{"formula": "tetragonal BiOI", "sg": "#129", "xc": "RPBE+D3", "elastic tensor component C33 [GPa]": 25.75, "elastic tensor component C44 [GPa]": 11.63, "ν_VRH": 0.245}
{"formula": "wurtzite MgSe", "xc": "PBE+D3(BJ)", "elastic tensor component C33 [GPa]": 70.78, "elastic tensor component C44 [GPa]": 13.54, "ν_VRH": 0.371, "longitudinal acoustic velocity (polycrystalline average) [km s⁻¹]": 4.588, "vt (polycrystal) [km s⁻¹]": 2.079, "elastic Debye temperature θD [K]": 234.3}
{"formula": "Ta₂HfC₃", "sg": "#139", "xc": "PBE", "elastic tensor component C33 [GPa]": 657.3, "elastic tensor component C44 [GPa]": 183.9, "isotropically averaged Drude plasma energy [eV]": 6.691, "Drude plasma frequency for light polarized in the basal plane [eV]": 6.554, "ħω_p,c [eV]": 6.957, "directionally averaged resistivity–mean free path product [10⁻¹⁶ Ω m²]": 9.269}
{"formula": "matlockite-type CaFI", "xc": "PBEsol", "elastic tensor component C33 [GPa]": 17.06, "elastic tensor component C44 [GPa]": 9.13, "ν_VRH": 0.211, "longitudinal acoustic velocity (polycrystalline average) [km s⁻¹]": 3.078, "vt (polycrystal) [km s⁻¹]": 1.862, "elastic Debye temperature θD [K]": 213.2}
{"formula": "BeLiP", "sg": "#129", "xc": "PBE", "elastic tensor component C33 [GPa]": 114.3, "elastic tensor component C44 [GPa]": 41.81, "ν_VRH": 0.222, "longitudinal acoustic velocity (polycrystalline average) [km s⁻¹]": 7.766, "vt (polycrystal) [km s⁻¹]": 4.645, "elastic Debye temperature θD [K]": 651.0}
{"formula": "r-BN", "sg": "R3m", "expt.": "BN (cubic, F-43m): Poisson's ratio = 0.15", "xc": "r2SCAN+rVV10", "elastic tensor component C33 [GPa]": 37.93, "elastic tensor component C44 [GPa]": 6.70, "ν_VRH": 0.217}
{"formula": "2H-GaP", "xc": "PBEsol", "elastic tensor component C33 [GPa]": 189.6, "elastic tensor component C44 [GPa]": 42.45}
{"formula": "ordered Sc₀.₇₅Al₀.₂₅N", "sg": "#139", "xc": "PBE", "elastic tensor component C33 [GPa]": 394.4, "elastic tensor component C44 [GPa]": 176.2, "ν_VRH": 0.199, "longitudinal acoustic velocity (polycrystalline average) [km s⁻¹]": 9.920, "vt (polycrystal) [km s⁻¹]": 6.082, "elastic Debye temperature θD [K]": 903.1}
{"formula": "K₂BaS₂", "sg": "#164", "xc": "PBE+D3(BJ)", "elastic tensor component C33 [GPa]": 36.27, "elastic tensor component C44 [GPa]": 17.14, "ν_VRH": 0.283, "longitudinal acoustic velocity (polycrystalline average) [km s⁻¹]": 4.041, "vt (polycrystal) [km s⁻¹]": 2.225, "elastic Debye temperature θD [K]": 231.3}
{"formula": "hexagonal close-packed Mg", "case": "hcp (A3) input geometry", "expt.": "C33 = 61.55 GPa (hexagonal, single crystal, 298 K), C44 = 16.4 GPa (hcp, single crystal, 300 K), Poisson's ratio = 0.29 (>99% pure), longitudinal speed of sound = 5.77 km/s (drawn, annealed), transverse speed of sound = 3.05 km/s (polycrystal, 295 K)", "xc": "PBE", "elastic tensor component C33 [GPa]": 70.69, "elastic tensor component C44 [GPa]": 22.07, "ΔE relative to P63/mmc [meV per atom]": -7.91, "ν_VRH": 0.256, "longitudinal acoustic velocity (polycrystalline average) [km s⁻¹]": 6.118, "vt (polycrystal) [km s⁻¹]": 3.504}
{"formula": "ordered MgS₀.₅Se₀.₅", "sg": "#115", "xc": "PBE", "elastic tensor component C33 [GPa]": 62.32, "elastic tensor component C44 [GPa]": 26.06, "ν_VRH": 0.341, "longitudinal acoustic velocity (polycrystalline average) [km s⁻¹]": 5.280, "vt (polycrystal) [km s⁻¹]": 2.592, "elastic Debye temperature θD [K]": 296.8}
{"formula": "MgCd3O4", "sg": "P3m1", "xc": "PBE", "elastic tensor component C33 [GPa]": 144.5, "elastic tensor component C44 [GPa]": 20.35}
{"formula": "Cu₂LiNaSe₂", "sg": "#99", "xc": "PBEsol", "elastic tensor component C33 [GPa]": 33.98, "elastic tensor component C44 [GPa]": 17.01, "ν_VRH": 0.284, "longitudinal acoustic velocity (polycrystalline average) [km s⁻¹]": 3.503, "vt (polycrystal) [km s⁻¹]": 1.925, "elastic Debye temperature θD [K]": 247.0}
{"formula": "ZnSiN2", "sg": "R-3m", "xc": "PBEsol", "elastic tensor component C33 [GPa]": 501.9, "elastic tensor component C44 [GPa]": 70.75, "ν_VRH": 0.280, "longitudinal acoustic velocity (polycrystalline average) [km s⁻¹]": 8.527, "vt (polycrystal) [km s⁻¹]": 4.716, "elastic Debye temperature θD [K]": 764.6}
{"formula": "InBNSb", "sg": "P3m1", "xc": "LDA", "elastic tensor component C33 [GPa]": 248.9, "elastic tensor component C44 [GPa]": 32.29, "ν_VRH": 0.287, "longitudinal acoustic velocity (polycrystalline average) [km s⁻¹]": 5.139, "vt (polycrystal) [km s⁻¹]": 2.809, "elastic Debye temperature θD [K]": 364.5}
{"formula": "NbWS₂Se₂", "sg": "#156", "xc": "rev-vdW-DF2", "elastic tensor component C33 [GPa]": 57.11, "elastic tensor component C44 [GPa]": 12.69, "ν_VRH": 0.245}
{"formula": "YScAs2", "sg": "P4/mmm", "xc": "PBEsol", "elastic tensor component C33 [GPa]": 205.3, "elastic tensor component C44 [GPa]": 38.89}
{"formula": "Ti3SeS2", "sg": "P-6m2", "xc": "GFN1-xTB (tight binding)", "elastic tensor component C33 [GPa]": 187.1, "elastic tensor component C44 [GPa]": 44.56, "ν_VRH": 0.294, "longitudinal acoustic velocity (polycrystalline average) [km s⁻¹]": 5.295, "vt (polycrystal) [km s⁻¹]": 2.860, "elastic Debye temperature θD [K]": 373.6}
{"formula": "wurtzite CdTe", "sg": "P63mc", "expt.": "CdTe (F-43m): Poisson's ratio = 0.4; CdTe (sphalerite, F-43m): Debye temperature = 158 K (best fit to thermal property data); CdTe (zincblende, F-43m): longitudinal speed of sound = 3.4 km/s (300 K), transverse speed of sound = 1.7 km/s (300 K)", "xc": "PBEsol", "elastic tensor component C33 [GPa]": 70.50, "elastic tensor component C44 [GPa]": 11.42, "ν_VRH": 0.352, "longitudinal acoustic velocity (polycrystalline average) [km s⁻¹]": 3.201, "vt (polycrystal) [km s⁻¹]": 1.531, "elastic Debye temperature θD [K]": 157.7}
{"formula": "RbTlSnF6", "sg": "P3m1", "xc": "PBE", "elastic tensor component C33 [GPa]": 24.96, "elastic tensor component C44 [GPa]": 4.14, "ν_VRH": 0.356, "longitudinal acoustic velocity (polycrystalline average) [km s⁻¹]": 2.271, "vt (polycrystal) [km s⁻¹]": 1.075, "elastic Debye temperature θD [K]": 136.4}
{"formula": "GeSi₅C₆", "sg": "#156", "xc": "GFN1-xTB (tight binding)", "elastic tensor component C33 [GPa]": 432.0, "elastic tensor component C44 [GPa]": 112.3}
{"formula": "Sr2HfNbO6", "sg": "P4/mmm", "xc": "PBEsol", "elastic tensor component C33 [GPa]": 361.7, "elastic tensor component C44 [GPa]": 66.44}
{"formula": "trigonal Te", "expt.": "C33 = 72.2 GPa (trigonal, adiabatic), C44 = 31 GPa, Poisson's ratio = 0.33 (hexagonal), longitudinal speed of sound = 2610 m/s, or 2.61 km/s, transverse speed of sound = 1.41 km/s (polycrystal, 98% dense, ultrasonic pulse-echo), Debye temperature = 153 K (trigonal)", "xc": "PBE", "elastic tensor component C33 [GPa]": 65.12, "elastic tensor component C44 [GPa]": 31.03, "ν_VRH": 0.190, "longitudinal acoustic velocity (polycrystalline average) [km s⁻¹]": 2.580, "vt (polycrystal) [km s⁻¹]": 1.596, "elastic Debye temperature θD [K]": 160.7}
{"formula": "TaGaC₂", "sg": "#186", "xc": "PBEsol", "elastic tensor component C33 [GPa]": 279.6, "elastic tensor component C44 [GPa]": 40.30, "ν_VRH": 0.330, "longitudinal acoustic velocity (polycrystalline average) [km s⁻¹]": 5.375, "vt (polycrystal) [km s⁻¹]": 2.708, "elastic Debye temperature θD [K]": 380.7}
{"formula": "GeH", "sg": "#164", "xc": "r2SCAN+rVV10", "elastic tensor component C33 [GPa]": 16.66, "elastic tensor component C44 [GPa]": 10.09}
{"formula": "ordered Mg₀.₅Zn₀.₅O", "sg": "#156", "xc": "PBE", "elastic tensor component C33 [GPa]": 169.6, "elastic tensor component C44 [GPa]": 43.43, "ν_VRH": 0.336, "longitudinal acoustic velocity (polycrystalline average) [km s⁻¹]": 6.617, "vt (polycrystal) [km s⁻¹]": 3.285, "elastic Debye temperature θD [K]": 476.1}
{"formula": "WC-type NbN", "xc": "PBE", "elastic tensor component C33 [GPa]": 763.1, "elastic tensor component C44 [GPa]": 214.7}
{"formula": "GaY₃N₄", "sg": "#166", "xc": "LDA", "elastic tensor component C33 [GPa]": 346.5, "elastic tensor component C44 [GPa]": 87.52}
{"formula": "WMoYCsO₈", "sg": "#156", "xc": "PBE", "elastic tensor component C33 [GPa]": 16.21, "elastic tensor component C44 [GPa]": 9.69, "ν_VRH": 0.240, "longitudinal acoustic velocity (polycrystalline average) [km s⁻¹]": 3.022, "vt (polycrystal) [km s⁻¹]": 1.767, "elastic Debye temperature θD [K]": 206.3}
{"formula": "CuAu-ordered GaP₀.₅As₀.₅", "xc": "r2SCAN", "elastic tensor component C33 [GPa]": 127.6, "elastic tensor component C44 [GPa]": 69.79, "ν_VRH": 0.226, "calculated Vickers hardness (empirical relation) [GPa]": 8.547, "longitudinal acoustic velocity (polycrystalline average) [km s⁻¹]": 5.806, "vt (polycrystal) [km s⁻¹]": 3.457}
{"formula": "ScGa2N3", "sg": "P3m1", "xc": "r2SCAN", "elastic tensor component C33 [GPa]": 337.1, "elastic tensor component C44 [GPa]": 38.78, "ν_VRH": 0.329, "longitudinal acoustic velocity (polycrystalline average) [km s⁻¹]": 7.184, "vt (polycrystal) [km s⁻¹]": 3.626, "elastic Debye temperature θD [K]": 522.1}
{"formula": "AlGaInP₃", "sg": "#156", "case": "with the lattice vectors of InGaAlAs₃", "xc": "PBEsol", "elastic tensor component C33 [GPa]": 111.7, "elastic tensor component C44 [GPa]": 34.77, "ν_VRH": 0.168, "longitudinal acoustic velocity (polycrystalline average) [km s⁻¹]": 5.299, "vt (polycrystal) [km s⁻¹]": 3.347, "elastic Debye temperature θD [K]": 377.2}